First-principles data

GGA-PBE predicts that Ge$_{15}$Si (Pm, monoclinic) has a unit cell dimension a of 7.022 Å, a unit-cell parameter b of 4.059 Å and a c-axis lattice parameter of 13.31 Å.
GGA-PBE predicts that Hf$_{2}$CS (R$\bar{3}$m, rhombohedral) has a unit cell dimension a of 3.407 Å and a c-axis lattice parameter of 18.02 Å.
GGA-PBE gives selenium replacing phosphorus (site 5 of 5) in In$_{6}$P$_{5}$As (P3m1, trigonal) (1 of 15 replaced) a unit cell dimension a of 4.260 Å, a c-axis lattice parameter of 20.87 Å, an average bond length at the dopant site (4 nearest neighbors) of 2.771 Å and a ΔV$_{atom}$/V$_{atom}$ of 1.673 %.
GGA-PBEsol gives hafnium cobalt germanide (Hf$_{3}$Co$_{2}$Ge$_{3}$) (Cmcm, orthorhombic) a unit cell dimension a of 3.918 Å, a unit-cell parameter b of 9.682 Å, a c-axis lattice parameter of 13.19 Å, a theoretical density of 11.57 g/cm3, a mean nearest-neighbour distance of 2.488 Å and a minimum nearest-neighbour distance of 2.304 Å.
r²SCAN gives ε-FeSi-type nickel monosilicide a unit cell dimension a of 4.466 Å.
r²SCAN predicts that germanium replacing phosphorus in Al$_{3}$PAs$_{2}$ (P3m1, trigonal) (1 of 4 replaced) has a unit cell dimension a of 3.991 Å, a c-axis lattice parameter of 9.738 Å, an average bond length at the dopant site (4 nearest neighbors) of 2.458 Å and a ΔV$_{atom}$/V$_{atom}$ of 1.398 %.
GGA-PBE gives MoWGeSi$_{3}$ (Amm2, orthorhombic) a unit cell dimension a of 4.603 Å, a unit-cell parameter b of 4.600 Å, a c-axis lattice parameter of 7.968 Å, a theoretical density of 8.597 g/cm3, a mean nearest-neighbour distance of 2.622 Å and a minimum nearest-neighbour distance of 2.596 Å.
GGA-PBE gives CuAu-ordered GaAlAs2 (P-4m2) a unit cell dimension a of 4.058 Å, a c-axis lattice parameter of 5.733 Å, a theoretical density of 4.336 g/cm3, a mean nearest-neighbour distance of 2.482 Å and an average distance from As to its 4 nearest neighbors of 2.484 Å.
As measured, InP (F-43m) has a = 5.869 Å (cubic) and a density of 4787 kg/m³ (cubic -43m). GGA-PBEsol gives zincblende indium phosphide (F$\bar{4}$3m, cubic) a unit cell dimension a of 5.879 Å, a theoretical density of 4.766 g/cm3, a mean nearest-neighbour distance of 2.546 Å and a minimum nearest-neighbour distance of 2.546 Å.
GGA-PBE predicts that Ga2Al2SiO8 (C2/m) has a unit cell dimension a of 12.14 Å, a unit-cell parameter b of 2.919 Å, a c-axis lattice parameter of 9.272 Å, a theoretical density of 4.370 g/cm3, a mean nearest-neighbour distance of 1.832 Å and a lattice parameter β (conventional cell) of 126.1 °.
Experimentally, TaN (P-62m) has a = 5.191, c = 2.906 Å (ε, hexagonal) and a density of 13800 kg/m³ (ε, hexagonal). GGA-PBEsol predicts that epsilon-tantalum nitride (P$\bar{6}$2m, hexagonal) has a unit cell dimension a of 5.179 Å, a c-axis lattice parameter of 2.896 Å, a theoretical density of 14.44 g/cm3, a mean nearest-neighbour distance of 2.076 Å and a minimum nearest-neighbour distance of 2.038 Å.
GGA-PBEsol gives O substituting for N (next to 1 Al and 5 Sc) in Sc3AlN4 (Cmmm) (1 in 16) a unit cell dimension a of 6.158 Å, a unit-cell parameter b of 8.838 Å, a c-axis lattice parameter of 3.087 Å, an average bond length at the dopant site (6 nearest neighbors) of 2.239 Å and a ΔV$_{atom}$/V$_{atom}$ of -0.290 %.
r²SCAN predicts that N substituting for C in LiC (Immm) (1 in 16) has a unit cell dimension a of 3.566 Å, a unit-cell parameter b of 4.796 Å, a c-axis lattice parameter of 5.350 Å, a mean distance between the dopant and the closest atom of 1.224 Å and a ΔV$_{atom}$/V$_{atom}$ of -1.531 %.
GGA-PBE predicts that AlInAsSb (Pmm2, orthorhombic) has a unit cell dimension a of 4.354 Å, a unit-cell parameter b of 4.401 Å and a c-axis lattice parameter of 6.191 Å.
r²SCAN+D3(BJ) gives arsenic replacing sulfur (next to 1 Mo and 2 W) in tungsten molybdenum vanadium sulfide (WMo$_{2}$VS$_{8}$) (Pmm2, orthorhombic) (As doping level: 12.5%) a unit cell dimension a of 3.166 Å, a c-axis lattice parameter of 5.517 Å, an average bond length at the dopant site (3 nearest neighbors) of 2.577 Å and a ΔV$_{atom}$/V$_{atom}$ of 0.550 %.
GGA-PBEsol gives N substituting for C (site 1 of 2) in SnSi3C4 (R3m) (under -0.5% of biaxial strain in the (111) plane (on the ordered crystal's own axes), 1 in 16) a unit cell dimension a of 6.364 Å, a c-axis lattice parameter of 7.830 Å, an average bond length at the dopant site (4 nearest neighbors) of 1.979 Å and a ΔV$_{atom}$/V$_{atom}$ of -0.213 %.
PBE+D3(BJ) predicts that Sn$_{2}$TaS$_{3}$Se$_{3}$ (Cm, monoclinic) has a unit cell dimension a of 13.40 Å, a unit-cell parameter b of 3.613 Å, a c-axis lattice parameter of 8.861 Å, a theoretical density of 5.944 g/cm3, a mean nearest-neighbour distance of 2.566 Å and a lattice parameter β (conventional cell) of 101.9 °.
GGA-PBEsol gives hafnium titanium nitride (Hf$_{2}$Ti$_{3}$N$_{5}$) (I4/mmm, tetragonal) a unit cell dimension a of 3.076 Å and a c-axis lattice parameter of 21.64 Å.
GGA-PBEsol predicts that Zn$_{3}$Hg$_{2}$S$_{4}$Se (Cm, monoclinic) has a unit cell dimension a of 6.864 Å, a unit-cell parameter b of 3.963 Å and a c-axis lattice parameter of 16.51 Å.
PBE+D3(BJ) gives antimony replacing selenium (site 3 of 3) in Ga$_{3}$InTeSe$_{3}$ (P3m1, trigonal) (1 of 12 replaced) a unit cell dimension a of 3.956 Å, a c-axis lattice parameter of 15.91 Å, an average bond length at the dopant site (3 nearest neighbors) of 2.618 Å and a ΔV$_{atom}$/V$_{atom}$ of -0.062 %.
As measured, K2O (Fm-3m) has a = 6.44 Å (fluorite, X-ray diffraction) and a density of 2.32 g/cm³ (cubic, 298 K). r²SCAN predicts that antifluorite K2O (Fm-3m) has a unit cell dimension a of 6.364 Å, a theoretical density of 2.428 g/cm3, a mean nearest-neighbour distance of 2.756 Å and a minimum nearest-neighbour distance of 2.756 Å.
PBE+D3(BJ) predicts that Cd substituting for In in InGa3Se3S (P3m1) (1 in 4) has a unit cell dimension a of 3.788 Å, a c-axis lattice parameter of 15.72 Å, an average bond length at the dopant site (4 nearest neighbors) of 2.611 Å and a ΔV$_{atom}$/V$_{atom}$ of -1.417 %.
GGA-PBEsol gives a (110) film of CoFe (about 8 Å thick) a unit cell dimension a of 2.803 Å, a unit-cell parameter b of 3.964 Å, a mean nearest-neighbour distance of 2.380 Å and a z$_{max}$ − z$_{min}$ of the atomic positions of 5.976 Å.
PBE+D3(BJ) predicts that titanium tin selenide (Ti$_{3}$SnSe$_{8}$) (P$\bar{3}$m1, trigonal) has a unit cell dimension a of 7.241 Å, a c-axis lattice parameter of 5.835 Å, a theoretical density of 5.604 g/cm3, a mean nearest-neighbour distance of 2.572 Å and an average spacing between neighboring layers of 5.835 Å.
GGA-PBEsol predicts that tellurium replacing iodine in ScBaO$_{2}$I (C2/c, monoclinic) (1 of 6 replaced) has a unit cell dimension a of 6.028 Å, a unit-cell parameter b of 13.86 Å, a c-axis lattice parameter of 5.631 Å, an average bond length at the dopant site (21 nearest neighbors) of 3.966 Å and a ΔV$_{atom}$/V$_{atom}$ of 0.293 %.
r²SCAN gives Ge substituting for Si (next to 2 Si and 4 Ti) in ZrTi3Si8 (Amm2) (4.17% Ge) a unit cell dimension a of 7.181 Å, a unit-cell parameter b of 3.577 Å, a c-axis lattice parameter of 13.96 Å, an average bond length at the dopant site (6 nearest neighbors) of 2.539 Å and a ΔV$_{atom}$/V$_{atom}$ of 0.637 %.
Experiment gives InTi2C (P63/mmc) a = 3.13, c = 14.06 Å (MAX phase) and a density of 6.2 g/cm³ (theoretical density from lattice parameters). GGA-PBEsol gives InTi$_{2}$C MAX phase a unit cell dimension a of 3.108 Å, a c-axis lattice parameter of 14.03 Å, a theoretical density of 6.300 g/cm3, a mean nearest-neighbour distance of 2.330 Å and a minimum nearest-neighbour distance of 2.106 Å.
GGA-PBE predicts that nitrogen replacing oxygen in cuprite (copper(I) oxide) (1 of 8 replaced) has a unit cell dimension a of 4.290 Å, an average bond length at the dopant site (4 nearest neighbors) of 1.814 Å and a ΔV$_{atom}$/V$_{atom}$ of -0.605 %.
GGA-PBEsol predicts that tungsten molybdenum nitride (W$_{2}$MoN$_{3}$) (P$\bar{6}$m2, hexagonal) (ε$_{biaxial}$ = +2%, strain plane (0001)) has a unit cell dimension a of 2.901 Å and a c-axis lattice parameter of 8.471 Å.
Experiment gives NaSb (P21/c) a = 6.8, b = 6.34, c = 12.48 Å (experimental cell quoted from Crystal Structures 1, on the paper's own axes) and a density of 4.03 g/cm³ (monoclinic, calculated density). GGA-PBE gives sodium antimonide (NaSb) (P2$_{1}$/c, monoclinic) a unit cell dimension a of 6.791 Å, a unit-cell parameter b of 6.409 Å, a c-axis lattice parameter of 12.54 Å, a theoretical density of 3.958 g/cm3, a mean nearest-neighbour distance of 3.074 Å and a lattice parameter β (conventional cell) of 117.1 °.
As measured, SnSb (phase not stated) has a density of 6.94 g/cm³. GGA-PBE gives tin antimonide (P4/mmm, tetragonal) a unit cell dimension a of 3.087 Å, a c-axis lattice parameter of 6.231 Å, a theoretical density of 6.727 g/cm3, a mean nearest-neighbour distance of 3.087 Å and a minimum nearest-neighbour distance of 3.087 Å.
GGA-PBE gives RuIr3O8 (Cmmm) a unit cell dimension a of 6.409 Å, a unit-cell parameter b of 6.410 Å and a c-axis lattice parameter of 6.337 Å.